Within GGA-PBEsol, Y2SiGe (space group C2/m) (4 + 4 superlattice) is found to have a mean density of states in a window of roughly ±0.4 eV centred on EF of 0.516 states/eV per atom.

Within MACE-MPA-0 (machine-learned potential), BaAu2AlGa (space group Pmm2) (1 + 1 superlattice) is found to have a Debye temperature from elastic constants of 192.0 K.

Within MS2, L12 Ni3Sn is found to have a calculated electronic band gap of 0.00 eV. Experiment gives Ni3Sn (P63/mmc) a band gap of 0 eV (metallic, no gap).

zinc-blende GaN was studied in PET-MAD-S 1.6 (machine-learned potential), where its volume per atom equals 11.4 Å³ per atom. As measured, GaN (P63mc) has a volume of 11.52 Å³/atom (diffraction).

chalcopyrite MgGeAs2 was studied in SG4, where its enthalpy of formation equals -0.19 eV per atom.

Within GGA-PBEsol, Ta2WAl (space group P4/mmm, tetragonal) is found to have an enthalpy of formation of -0.11 eV per atom.

CoNi4Ir7 (space group Cmmm, orthorhombic) was studied in HSEsol, where its mean density of states in a window of roughly ±0.4 eV centred on EF equals 0.877 states/eV per atom.

Within DFT-LDA, Hf2O (space group P-3m1, trigonal) is found to have a mean density of states in a window of roughly ±0.4 eV centred on EF of 0.272 states/eV per atom.

CrMnAs2 (space group Pmn2_1, orthorhombic) was studied in r²SCAN (remark: doubtful: it includes the strain energy of another functional's geometry), where its enthalpy of formation equals -0.21 eV per atom.

BaSrNi6 (space group R-3m) (2 + 2 superlattice) was studied in GGA-PBEsol (remark: doubtful), where its degree of spin polarisation around EF equals -2.69 %.

Within vdW-DF-cx, ordered NbTaAl0.5Ga0.5 (space group P-3m1, trigonal) ((2,2) superlattice) is found to have a mean density of states in a window of roughly ±0.4 eV centred on EF of 0.730 states/eV per atom.

Within DFT-LDA, LiTlBr2Cl2 (space group P21/m) (2 + 2 superlattice) is found to have an enthalpy of formation of -1.25 eV per atom.

Na2SrCaSb2 (space group P-4m2) (2 + 2 superlattice) was studied in GGA-PBEsol, where its volume per atom equals 34.3 Å³ per atom.

Zn4Ga2MgAl (space group C2/m, monoclinic) ((1,1) superlattice) was studied in optB88-vdW, where its calculated electronic band gap equals 0.00 eV.

Within r²SCAN, CeCoSiH (space group P4/nmm, tetragonal) is found to have a calculated electronic band gap of 0.00 eV.

Fe3AlGe2 (space group P4/mmm) was studied in TASK, where its mean density of states in a window of roughly ±0.4 eV centred on EF equals 0.644 states/eV per atom.

PtAuAl (space group Cmmm, orthorhombic) ((1,1) superlattice) was studied in vdW-DF-cx, where its mean density of states in a window of roughly ±0.4 eV centred on EF equals 0.306 states/eV per atom.

ordered IrCoSi0.5Ge0.5 (space group P4mm, tetragonal) ((1,1) superlattice) was studied in v2-sregTM, where its calculated electronic band gap equals 0.00 eV.

Within MS-B86bl, CrFePt6 (space group P4/mmm, tetragonal) ((1,1) superlattice) is found to have a volume per atom of 14.4 Å³ per atom.

Within GGA-PBEsol, CrFeIrPt (space group Pmm2, orthorhombic) ((2,2) superlattice) (remark: not the ground state; doubtful) is found to have an enthalpy of formation of -0.17 eV per atom.

cubic Ti2C was studied in PET-OMAD-S (machine-learned potential), where its enthalpy of formation equals -0.72 eV per atom.

Within GGA-PBEsol, PrTiGe (space group P4/nmm, tetragonal) is found to have a lattice constant a of 4.032 Å, a unit-cell edge length c of 7.769 Å, a calculated density of 6.872 g/cm³, an average nearest-neighbour interatomic distance of 2.791 Å and an average nearest-neighbor distance around Pr (CN = 13) of 3.350 Å. Measurements on it find a = 4.136, c = 7.913 Å (powder X-ray diffraction).

Within SevenNet-0 (machine-learned potential), TiPtSi2 (space group Cmcm, orthorhombic) (remark: doubtful: it relaxed to a cell whose proportions differ from the given one's by over 8%) is found to have a Debye temperature from elastic constants of 201.0 K.

Ba2Au2GaSn (space group Pmc2_1, orthorhombic) ((1,1) superlattice) was studied in r²SCAN, where its enthalpy of formation equals -0.69 eV per atom.

Within PET-OMat-S (machine-learned potential), Ir2Ni4Al2C (space group P4/mmm, tetragonal) is found to have an enthalpy of formation of -0.35 eV per atom.

Within MACE-MPA-0 (machine-learned potential), Fe3Pd4Ni (space group I4/mmm) is found to have a c44 of 101.4 GPa, a Poisson's ratio νH in the Hill approximation of 0.308, a longitudinal acoustic velocity (polycrystalline average) of 5.279 km s⁻¹, an isotropic aggregate VS of 2.778 km s⁻¹ and a Debye temperature from elastic constants of 385.1 K.

Within r²SCAN, Ti2SeS (space group P-6m2) (3 + 3 superlattice) is found to have a mean density of states in a window of roughly ±0.4 eV centred on EF of 0.297 states/eV per atom.

Within PET-OMAD-S (machine-learned potential), ordered Pb2CdSe1.5S1.5 (space group Pmmm, orthorhombic) ((1,1) superlattice) is found to have an enthalpy of formation of -0.51 eV per atom.

InSnCu2 (space group P-3m1, trigonal) ((4,4) superlattice) was studied in GGA-PBEsol, where its volume per atom equals 18.2 Å³ per atom.

Within r²SCAN, LuSe2 (space group P4/nmm, tetragonal) is found to have a volume per atom of 21.9 Å³ per atom.

Sc4Ag2MgCu (space group C2/m, monoclinic) ((2,2) superlattice) was studied in GGA-PBEsol, where its calculated electronic band gap equals 0.00 eV.

FeB-type TiSi was studied in SCAN, where its mean density of states in a window of roughly ±0.4 eV centred on EF equals 0.372 states/eV per atom.